{"compound": "CdPbF6", "space_group": "R-3", "system": "cell parameters taken from MgPbF6", "method": "G0W0+BSE", "electron–hole binding energy of the lowest direct excitonic state [eV]": 1.176, "refractive index at 589 nm including excitonic effects": 1.607}
{"compound": "Au2ZnGeTe4", "space_group": "I-4", "method": "r2SCAN", "mass density [g/cm^3]": 7.235, "mean nearest-neighbour (NN) spacing [Å]": 2.670, "unit-cell edge length a [Å]": 6.247, "lattice constant c [Å]": 12.26, "mean Au-site bond distance (CN = 4) [Å]": 2.727}
{"compound": "Y2SiMoO8", "space_group": "I-4", "method": "r²SCAN+D3(BJ)-ATM", "static εr": 15.5}
{"compound": "Zr2NbSi2", "space_group": "P4/mbm", "method": "r2SCAN", "e-ph resistivity at 300 K (I ∥ ab) [μΩ cm]": 13.89, "phonon contribution to the c-axis resistivity at 300 K [μΩ cm]": 15.48, "e-ph coupling constant": 0.172, "electronic mean free path at T = 300 K [nm]": 14.02}
{"compound": "chalcopyrite AgGaSe2", "space_group": "I-42d", "system": "+2.4% uniaxial strain along [110]", "observed": "unstrained AgGaSe2 (I-42d): band gap = 1.8 eV (powder, optical band gap)", "method": "GLLB-SC", "calculated electronic band gap [eV]": 1.11}
{"compound": "ZrVS3Te", "space_group": "P3m1", "method": "r²SCAN+rVV10", "cell volume per atom [Å³/atom]": 22.3}
{"compound": "Pb4SeS2Te", "space_group": "C2/m", "method": "LDA", "remark": "doubtful: it includes the strain energy of another functional's geometry", "E_f [eV/atom]": -0.49}
{"compound": "VCuNi", "space_group": "P-6m2", "method": "optB86b-vdW", "DOS within ~0.2 eV of EF [states/eV per atom]": 0.890, "avg. Fermi velocity vF [10⁵ m/s]": 2.981}
{"compound": "InGa2AlSb4", "space_group": "Cm", "method": "LDA", "remark": "doubtful: the gap is so narrow that the bands may be inverted", "CBM effective mass [m_e]": 0.02}
{"compound": "dimagnesium silicate (Mg2SiO4)", "space_group": "P-3m1", "system": "+1% equibiaxial strain in (0001)", "observed": "unstrained Mg2SiO4 (Pnma): thermal conductivity = 0.034 W/(cm K) (ceramic, 298 K, sintered, bulk density 2.8 g/cm3); unstrained Mg2SiO4 (forsterite, Pnma): thermal conductivity = 3.336 W/(m K) (ceramic), thermal conductivity = 5.12 W/(m K) (average over directions)", "method": "r2SCAN", "lowest zone-center optical phonon frequency (negative if imaginary) [cm^-1]": 158.8, "orientation-averaged phonon thermal conductivity at 300 K [W/(m·K)]": 7.485, "κph(300 K) perpendicular to the c axis [W/(m·K)]": 4.901, "c-axis lattice thermal conductivity at 300 K [W/(m·K)]": 12.65, "average lattice thermal conductivity of the isotopically pure crystal at 300 K [W/(m·K)]": 7.616}
{"compound": "RbLiTe", "space_group": "P-6m2", "method": "PET-OMat-S+D3(BJ) (machine-learned potential)", "lowest zone-center optical phonon frequency (negative if imaginary) [cm^-1]": 75.39, "orientation-averaged phonon thermal conductivity at 300 K [W/(m·K)]": 2.018, "κph(300 K) perpendicular to the c axis [W/(m·K)]": 2.290, "c-axis lattice thermal conductivity at 300 K [W/(m·K)]": 1.474, "average lattice thermal conductivity of the isotopically pure crystal at 300 K [W/(m·K)]": 2.120}
{"compound": "H4SnP2F2", "space_group": "C2/m", "system": "-1% equibiaxial strain in (001)", "method": "r²SCAN+D3(BJ)", "maximum first-shell bond length around hydrogen [Å]": 1.412, "out-of-plane strain ε⊥ for the (001) orientation [%]": 1.193}